DFT results

Calculations on B7NP6 (I-4m2) with B3PW91 yield a calculated smallest direct gap of 1.802 eV.

With PET-MAD-S 1.6 (machine-learned potential), we obtain for rhombohedral Sr₂AuN (R-3m) a volume of 24.0 Å³/atom. Experimentally, Sr2AuN (Cmcm) has a volume of 23.61 Å³/atom (diffraction).

Calculations on cubic GaY₂Ag (Fm-3m) with PET-OMAD-S (machine-learned potential) yield a volume of 22.6 Å³/atom.

With CHGNet 0.3.0 (machine-learned potential), we obtain for tetragonal Sc₂HfTaO (P4/mmm) a volume of 17.9 Å³/atom.

Calculations on monoclinic Mg₂ZnCdSe₄ (Cm) with DFT-r2SCAN yield a mean distance from Cd to its 4 nearest neighbours of 2.637 Å and a mean distance from Zn to its 4 nearest neighbours of 2.487 Å.

Calculations on tetragonal Al₄NP₂As (P-4m2) with DFT-PBEsol yield a bulk modulus of 98 GPa.

With vdW-DF2, we obtain for tetragonal SrAu₂ZnSn (I-4m2) (remark: doubtful: it relaxed to a cell whose proportions differ from the given one's by over 8%) a density of states within about 0.2 eV of the Fermi level of 0.574 states/eV per atom.

Calculations on trigonal Zn₂Hg₂SeTe₃ (P3m1) with DFT (LDA) yield a calculated band gap of 0.00 eV.